Simulation summary

According to GGA-PBEsol, a neutral native O interstitial (O$_{i}$) in antiferrodistortive STO (supercell of 40 atoms) has a max. displacement of host atoms of 0.701 Å.

According to r2SCAN+D3(BJ), Hf2Te3SCl4 (Cm) has a harmonic average of the effective mass of holes over crystal directions of 0.816 m₀, a median energy of optical transitions of 3.990 eV and an E$_{mix}$ (ref. HfS$_{2}$Cl$_{2}$ and HfTe$_{2}$Cl$_{2}$, both C2/m) of -13.14 meV/atom.

At the optPBE-vdW level, a (10-10)-oriented surface of cesium potassium silver antimonide Cs$_{3}$K$_{2}$AgSb$_{2}$ (R-3m) (8.9 Å thin film) (remark: doubtful: it includes the strain energy of another functional's geometry) shows a surface energy γ of 0.4 J/m2.

At the r²SCAN level, a (111)-oriented surface of fluorite-type radium fluoride (11.0 Å thin film) shows a theoretical lowest direct band-gap energy E$_{dir}$ of 6.427 eV.

At the HSE12 level, a (110)-oriented surface of Al$_{3}$PAs$_{2}$ (Cmc2$_{1}$) (11.9 Å thin film) shows a theoretical electronic band gap of 2.6 eV.

At the HSE06 level, a (110)-oriented surface of NiSbO$_{2}$ (C222$_{1}$) (8.8 Å thin film) shows a maximum atom-resolved spin moment of 1.071 Bohr magnetons.

According to GW (G0W0 from HSE06), a freestanding sheet of rhombohedral arsenic (1 layer thick) has a theoretical lowest direct band-gap energy E$_{dir}$ of 3.733 eV. Experiment gives bulk As (Cmce) a band gap of 0.29 eV (quoted from a scanning tunnelling study).

At the SCAN level, a (10-11)-oriented surface of radium calcium antimonide RaCa$_{2}$Sb$_{2}$ (P-3m1) (11.9 Å thin film) shows an ionization potential of 3.6 eV.

At the HSE06 level, a (11-20)-oriented surface of titanium gold gallium carbide Ti$_{4}$AuGaC$_{2}$ (P-6m2) (6.1 Å thin film) shows an electron work function of 3.3 eV.

At the HSE06 level, a (100) film of TaWMo (about 13 Å thick, with Nb for the outermost Mo) shows an electron work function of 4.1 eV.

At the HSE06 level, Ca$_{2}$RuGa intermetallic (R3m) shows a theoretical electronic band gap of 0.0 eV.

According to HISS, a (010)-oriented surface of TlHClBr (Cm) (15.0 Å thin film) (remark: doubtful: it includes the strain energy of another functional's geometry) has a surface energy γ of 0.1 J/m2.

At the r2SCAN+D3(BJ)-ATM level, a (100)-oriented surface of indium aluminum arsenide InAl$_{2}$As$_{3}$ (Pmn2$_{1}$) (4.1 Å thin film) shows a surface energy γ of 0.7 J/m2.

According to GGA-PBEsol, Mg$_{5}$ZnS$_{5}$Se (R3) has a ΔE$_{f}$ of -1.3 eV atom⁻¹.

At the HSE06 level, a (001)-oriented surface of Nb$_{2}$Mo intermetallic (I4/mmm) (14.6 Å thin film) shows a density of states within about 0.2 eV of the Fermi energy of 0.584 states/eV per atom.

At the MACE-MPA-0 (machine-learned potential) level, Hg substituting for Cd (site 2 of 3) in MgCd7S8 (P3m1) (1 in 14) shows a substitution energy of 1.0 eV.